DFT results

tetragonal ordered Hf0.75Zr0.25Se2 in P-42m, #111; GGA-PBEsol; electron effective mass: 0.34 m₀
hexagonal Au2CuSn3 in P63/mmc, #194; MACE-MPA-0 (machine-learned potential); mean atomic volume: 22.3 A^3/atom
tetragonal Fe3PtPd4 in P4/mmm, #123; EAM (force field); shear modulus (VRH average): 61.22 GPa; Hill-averaged Young's modulus: 165.5 GPa; C11: 286.3 GPa; C12: 106.3 GPa; C13: 164.0 GPa; C33: 234.3 GPa
PtPd5Si3 in Amm2, +1.5% uniaxial strain along [001]; GGA-PBE; average DOS within approximately ±0.2 eV of the Fermi level: 0.206 states/eV per atom; energy difference ΔE with respect to the unstrained lattice: 0.846 meV per atom; uniaxial tensile stress (negative in compression): 1.266 GPa
trigonal HfPtSe3Te in P3m1, #156, under biaxial strain of -2% in the (0001) plane; optB88-vdW; mean atomic volume: 25.3 A^3/atom
orthorhombic CoPt2Cu in Pmmm, #47; GGA-PBE; mean atomic volume: 13.7 A^3/atom
In3P2As in Cm; r²SCAN; mean atomic volume: 26.6 A^3/atom
NaAuC2N2 in R-3, -0.5% biaxial strain in the (0001) plane; SevenNet-l3i5 (machine-learned potential); mean atomic volume: 18.2 A^3/atom
Bi2Se3 in Pnma, -4.5% biaxial strain in the (010) plane; PBE+D3(BJ); first-shell Bi bond distance (max.): 3.330 angstrom; ε_zz (z normal to the (010) plane): 4.077 %
L12 HfRh3, under biaxial strain of -3.6% in the (001) plane; AM05; mean atomic volume: 14.1 A^3/atom; vs measured: unstrained HfRh3 (Pm-3m): volume = 14.96 Å³/atom (diffraction)
HgBiO2 in P4mm, at 4 GPa; revPBE; average DOS within approximately ±0.2 eV of the Fermi level: 0.948 states/eV per atom; mean Fermi velocity ⟨v_F⟩: 1.763 10⁵ m/s
monoclinic ordered AlP0.875As0.125 in Cm, #8; HSE; calculated min. direct gap: 2.248 eV
Fe3P in I-4, -1% uniaxial strain along [001]; PET-OMat-S (machine-learned potential); mean atomic volume: 11.1 A^3/atom
BaPbTi2O6 in Pmm2; GGA-PBE; calculated bandgap energy: 1.94 eV
tetragonal NbNiAl2 in I-4m2, #119, under biaxial strain of -1.5% in the (001) plane; GGA-PBEsol (remark: without LO-TO splitting); highest-frequency Γ mode without LO–TO splitting: 394 cm^-1
trigonal InBNP in P3m1, #156; DFT-LDA; average DOS within approximately ±0.2 eV of the Fermi level: 0.357 states/eV per atom
ordered W0.5Mo0.5O3, isolated sheet, under an in-plane biaxial strain of +3%; LAK; calculated bandgap energy: 0.24 eV
Si3CO8 in C2, -1.5% biaxial strain in the (001) plane; MACE-MPA-0 (machine-learned potential); mean atomic volume: 12.0 A^3/atom
cubic Na2TaSbO6 in Fm-3m, #225, at 12 GPa; PET-MAD-S 1.6+D3(BJ) (machine-learned potential) (remark: without LO-TO splitting); highest-frequency Γ mode without LO–TO splitting: 1059 cm^-1
tetragonal W4N3 in I4/mmm, #139; DFT-LDA; average DOS within approximately ±0.2 eV of the Fermi level: 0.671 states/eV per atom
MgSnS2, isolated sheet, uniaxial ε = +1% along the shortest lattice translation; GGA-PBE (remark: doubtful); valence band maximum below the vacuum level: 6.17 eV
BiI3 in P-3; PBE+D3(BJ); unit-cell parameter a: 7.502 angstrom; cell length c: 22.21 angstrom; ρ: 5.426 g/cm³; nearest-neighbor distance averaged over all atoms: 3.088 angstrom; vs measured: a = 7.498, c = 20.676 Å (diffraction); BiI3 (hexagonal, R-3): density = 5.778 g/cm³ (288 K)
monoclinic AgAlSeTe in Cc, #9, (001) in-plane biaxial strain of -3.6%, no out-of-plane cell relaxation; HSE06@PBE; calculated min. direct gap: 2.183 eV
FeGe2 in Fmmm; GGA-PBE; net spin moment: 0.00 μB/atom
orthorhombic ordered Cd0.8Hg0.2S in Imm2, #44, under biaxial strain of +1% in the (001) plane; PET-MAD-S 1.6+D3(BJ) (machine-learned potential); energy difference ΔE with respect to the unstrained lattice: 0.519 meV per atom; avg. in-plane stress (+ = tension): 0.324 GPa
cubic iron monoaluminide (FeAl) in Pm-3m, #221, +2% strain along the [001] axis, no transverse cell relaxation; GGA-PBE; average DOS within approximately ±0.2 eV of the Fermi level: 1.133 states/eV per atom; mean Fermi velocity ⟨v_F⟩: 2.937 10⁵ m/s; near-E_F spin polarization: -78.89 %; maximum atom-resolved spin moment: 0.836 Bohr magnetons; energy difference ΔE with respect to the unstrained lattice: 3.691 meV per atom; uniaxial tensile stress (negative in compression): 4.585 GPa; vs measured: unstrained FeAl (Pm-3m): ordered moment = 0 μB (for Fe)
GeSSe, isolated sheet, under an in-plane biaxial strain of -1%; PBE+D3(BJ) (remark: doubtful); workfunction: 5.76 eV
Cu4InGa3O8 in P-3m1; GGA-PBE (remark: doubtful); m_h* (harmonic average over directions): 3.362 m₀
tetragonal Nb3V2N5 in I4/mmm, #139, under biaxial strain of -1.5% in the (001) plane; GGA-PBEsol; calculated bandgap energy: 0.00 eV
InGaO3 in R32, -1.5% biaxial strain in the (10-10) plane; GGA-PBE; mean atomic volume: 11.5 A^3/atom; vs measured: unstrained InGaO3 (P63/mmc): volume = 11.42 Å³/atom (diffraction)
hexagonal Ti4ZnSnN2 in P-6m2, #187; PET-OMAD-S (machine-learned potential); heat of formation: -1.21 eV per atom
rhombohedral carbon (C) in R-3m, #166, under biaxial strain of +2.4% in the (0001) plane; vdW-DF2; energy difference ΔE with respect to the unstrained lattice: 33.80 meV per atom; avg. in-plane stress (+ = tension): 23.28 GPa